First-principles data

crystal & symmetry & case & functional & remark & result & experimental value \\
\hline
CsNa2Sb & R3m & - & SevenNet-0 (machine-learned potential) & - & single-crystal elastic constant C44 4.96 GPa; νH 0.258; polycrystalline longitudinal sound velocity 2.604 km s⁻¹; polycrystalline shear wave velocity 1.488 km s⁻¹; elastic-constant Debye temperature TD 139.9 K & - \\
Cu6 Se1 & R-3m & - & DFT (PBEsol) & - & N(E) within ~0.2 eV of EF 0.231 states/eV per atom & - \\
Sr2Cu2Al & R-3m & -2.4% biaxial strain in the (0001) plane & hybrid DFT (HSE06) & - & calculated band gap 0.00 eV & - \\
As3 Sn1 Zn2 & Cc & - & hybrid DFT (HSE06) & - & N(E) within ~0.4 eV of EF 0.344 states/eV per atom & - \\
Co1 Cu1 & Pm-3m & pressurized to 10 GPa & MEAM (force field) & - & enthalpy with the P-3m1 phase taken as zero 255.5 meV per atom & - \\
Lu6 Se5 & C2/m & ε_biax = +1.6% in the (001) plane & PET-OMat-S (machine-learned potential) & - & volume 24.0 Å^3/atom & - \\
Zn2Cd3Hg3Se2Te6 & P1 & - & DFT (r2SCAN) & - & orientationally averaged effective hole mass (harmonic average) 0.135 mₑ & - \\
Ag1 Cu2 Sb1 & P4/mmm & - & PET-OMat-S (machine-learned potential) & - & Voigt–Reuss–Hill shear modulus 23.76 GPa; polycrystalline Young's modulus (Hill) 65.77 GPa; single-crystal elastic constant C11 133.6 GPa; single-crystal elastic constant C12 75.84 GPa; single-crystal elastic constant C13 78.57 GPa; single-crystal elastic constant C33 118.3 GPa & - \\
Ba1 Cu1 Ge2 & R-3m & - & DFT (r2SCAN) & - & volume 22.9 Å^3/atom & - \\
ordered CoS0.25Te0.75 & P4mm & - & r2SCAN+rVV10 & - & density ρ 6.988 g/cm³; average nearest-neighbor distance 2.343 Å; unit-cell edge length a 3.655 Å; c-axis length 11.57 Å; Co-site bond distance averaged over the first neighbor shell 2.444 Å & - \\
ordered Ti0.8Zr0.2Se2 & P-3m1 & - & r2SCAN+D3(BJ) & - & volume 22.5 Å^3/atom & - \\
Br5 Cl1 Cs1 In1 Pb1 & P1 & - & mTASK & - & calculated lowest direct bandgap 4.106 eV & - \\
Ac1 Na1 Pb2 S4 & Cccm & - & DFT (r2SCAN) & doubtful & conduction-band effective mass 0.27 mₑ & - \\
Ge3 Sn4 & P-3m1 & - & LAK & - & N(E) within ~0.2 eV of EF 0.447 states/eV per atom & - \\
nickel titanium oxide (NiTiO3) & R32 & R32 ordering, 88% unlike pairs & DFT (r2SCAN) & not the ground state & maximum local spin moment 1.630 Bohr magnetons; ΔE relative to the R-3 ordered structure (25% unlike pairs) 37.62 meV per atom & NiTiO3 (R-3): ordered moment = 2.3 μB (for Ni, neutron diffraction) \\
Hg1 S2 Sn1 & P3m1 & - & DFT (PBEsol) & - & min. optical phonon freq. at Γ (imag. as negative) 19.15 cm^-1 & - \\
Al5 As1 N3 P1 & R3m & pressurized to 5 GPa & hybrid DFT (HSE06) & - & N(E) within ~0.2 eV of EF 0.076 states/eV per atom & - \\
Co3 Fe1 & P4/mmm & - & hybrid DFT (HSE06) & not the ground state & calculated band gap 0.00 eV & - \\
Cd5 Pb3 S7 Te1 & Cm & - & M11 & - & absorption edge at α = 10 μm⁻¹ 7.047 eV; reflectance (589 nm) 11.93 %; index of refraction at 589 nm 2.055; imaginary part of the refractive index at 589 nm 0.000; index of refraction at 193 nm 2.592; imaginary part of the refractive index at 193 nm 0.000 & - \\
Au1 Pd3 Ta4 & Pm & ε_biax = +1% in the (100) plane & DFT (r2SCAN) & - & volume 16.9 Å^3/atom & - \\
F2 K1 O8 Rb1 Se2 & P1 & ε_biax = -3% in the (010) plane & PET-MAD-S 1.6 (machine-learned potential) & - & volume 15.6 Å^3/atom & - \\
Ni2 Ta3 & I4/mmm & - & r2SCAN+rVV10 & - & volume 14.9 Å^3/atom & - \\
C28H24N2O4Se4 & P-1 & - & rVV10 & doubtful & orientationally averaged effective hole mass (harmonic average) 4.232 mₑ & - \\
Fe5 Si1 Sn2 & Cmmm & ε_[010] = -1.5%, uniaxial & hybrid DFT (HSE06) & not the ground state & calculated band gap 0.00 eV & - \\
B2 V3 & P4/mbm & - & vdW-DF3-opt2 & - & volume 9.7 Å^3/atom & volume = 10.02 Å³/atom (diffraction) \\
potassium hexachlorotantalate(IV) (K2TaCl6) & Fm-3m & ε_biax = +0.5% in the (110) plane & SevenNet-l3i5 (machine-learned potential) & - & volume 29.7 Å^3/atom & unstrained K2TaCl6 (Fm-3m): volume = 27.72 Å³/atom (293 K, diffraction) \\
chromium gallium carbide MAX phase & - & ε_[0001] = +3%, uniaxial & PET-OMat-S (machine-learned potential) & - & volume 11.3 Å^3/atom & - \\
Ag3 Cd1 & Pnma & - & DFT (PBEsol) & - & volume 17.4 Å^3/atom & - \\
Bi2 Sb1 Ti1 & Cmc2_1 & - & MACE-MPA-0 (machine-learned potential) & - & bulk modulus 71 GPa & - \\
Fe1 W3 & Fm-3m & - & DFT-LDA & - & volume 14.3 Å^3/atom & - \\
Br1 C1 N1 & P4/nmm & - & r2SCAN+rVV10 & - & conduction-band effective mass 0.70 mₑ & - \\
ordered Nb2.5Ta0.5W2 & P4/mmm & - & N12 & - & volume 16.8 Å^3/atom & - \\